romarchite (OSn)
functional: r2SCAN+rVV10, corrected for spin-orbit coupling
E<sub>form</sub>: -1.41 eV atom⁻¹
experimental value: formation enthalpy = -68.4 kcal/mol, or -1.48 eV/atom (single crystal, 298 K)

antifluorite Be2B (Fm-3m)
functional: B3LYP
E<sub>form</sub>: 0.02 eV atom⁻¹
experimental value: formation enthalpy = -16.7 kcal/mol (298 K)

alpha-IrNa<sub>2</sub>O<sub>3</sub>
functional: r2SCAN+rVV10
E<sub>form</sub>: -1.40 eV atom⁻¹

full-Heusler GeRu<sub>2</sub>V
functional: vdW-DF3-opt2
E<sub>form</sub>: -0.33 eV atom⁻¹

FeB-type SiTh
functional: revPBE
E<sub>form</sub>: -0.69 eV atom⁻¹
experimental value: formation enthalpy = -128 kJ/mol (orthorhombic, 298 K)

defect chalcopyrite HgIn<sub>2</sub>Te<sub>4</sub>
functional: revPBE+D3
E<sub>form</sub>: -0.21 eV atom⁻¹

Co3S4 (Fd-3m)
functional: r2SCAN
E<sub>form</sub>: -0.54 eV atom⁻¹
experimental value: formation enthalpy = -360 kJ/mol (298 K, thermochemical tables)

TlGaTe2 (I4/mcm)
functional: revPBE+D3
E<sub>form</sub>: -0.35 eV atom⁻¹

θ-Al<sub>2</sub>Cu (I4/mcm)
functional: optB88-vdW
E<sub>form</sub>: -0.17 eV atom⁻¹
experimental value: formation enthalpy = -40.2 kJ/mol (θ)

half-Heusler HfNiSn
functional: PBE
E<sub>form</sub>: -0.62 eV atom⁻¹

Au<sub>3</sub>Hf (Pmmn)
functional: r2SCAN+D4
E<sub>form</sub>: -0.50 eV atom⁻¹

Cs<sub>4</sub>GeP<sub>4</sub>Se<sub>12</sub> (Pca2<sub>1</sub>)
functional: r2SCANh
E<sub>form</sub>: -0.71 eV atom⁻¹